SnGeSi4 (space group P3m1, No. 156) / HSE06 (remark: doubtful) / calculated band-gap energy 0.25 eV
Y3Ag3ZrTe8 (space group R-3m, No. 166) / B1WC / calculated band-gap energy 1.12 eV
In2TeSe (space group P1) / HSE06+D3(BJ) / calculated band-gap energy 1.10 eV
BaMn2Sb2 (space group I4/mmm), +3% uniaxial strain along [100] / HSE06 (remark: not the ground state) / calculated band-gap energy 0.00 eV; vs measured: unstrained BaMn2Sb2 (tetragonal ThCr2Si2-type, I4/mmm): band gap = 0.41 eV (four-probe electrical resistivity)
mercury(I) fluoride (space group I4/mmm, No. 139), at 8 gigapascals / revM06 / calculated band-gap energy 2.63 eV
rock-salt magnesium selenide (space group Fm-3m, No. 225), -1.2% [001] uniaxial strain / PBEsol+D3 / calculated band-gap energy 1.83 eV; vs measured: unstrained MgSe (zinc blende, F-43m): band gap = 4.05 eV (300 K)
ScGaAl2N4 (space group Pmm2, No. 25), (001) plane strained biaxially by +2%, remaining dimensions unchanged / DD-RSH-CAM / calculated band-gap energy 4.48 eV
berndtite (tin(IV) sulfide) (space group P-3m1, No. 164) / B1WC / calculated band-gap energy 2.34 eV; vs measured: band gap = 2.31 eV
Nb2W2CN3 (space group Pm, No. 6) / HSE06 / calculated band-gap energy 0.00 eV
CsRbCa2As2 (space group P4mm) / PBE0 / calculated band-gap energy 2.60 eV
KH2I (space group Pmmn) / HSE06 / calculated band-gap energy 5.24 eV
Rb2PdF2Br2 (space group Pmm2, No. 25), same cell size and shape as Rb2PdF2Cl2 / GW (G0W0@PBEsol) / calculated band-gap energy 3.41 eV
LiAl2S3I (space group Cm) / RS-DDH / calculated band-gap energy 3.91 eV
Co2In3 (space group P-3m1, No. 164) / HSE06 / calculated band-gap energy 0.00 eV
Mg6Zn2N (space group P4/mmm) / SG4 / calculated band-gap energy 0.00 eV
ordered Sn0.125Ge0.25Si0.625 (space group P-42m, No. 111) / r2SCAN0 / calculated band-gap energy 1.42 eV
In2Al2P3Sb (space group R3m, No. 160), ε_biax = +1% in the (11-20) plane / GW (G0W0@r2SCAN) / calculated band-gap energy 1.17 eV
CdAl4P4Se (space group R3m, No. 160) / mBEEF / calculated band-gap energy 2.12 eV
PbSn3Te2Se2 (space group Cmmm, No. 65) / LDA / calculated band-gap energy 0.00 eV
Zn5Ag (space group P4/mmm, No. 123), same cell size and shape as Au5Ag / HSE12s / calculated band-gap energy 0.00 eV
ZrIr2Ga (space group P4/mmm, No. 123) / LAK / calculated band-gap energy 0.00 eV
Sn3Pb5O12 (space group P1, No. 1), ε_biax = -0.5% in the (001) plane / DD-r2SCANH+SOC / calculated band-gap energy 2.00 eV
ordered Mg0.25Zn0.75Se (space group R3m, No. 160), same cell size and shape as CdZn3Se4 / CAM-B3LYP / calculated band-gap energy 4.89 eV
In4Al2As3Bi3 (space group P3m1, No. 156), same cell size and shape as In4Al2As3Sb3 / LDA / calculated band-gap energy 0.00 eV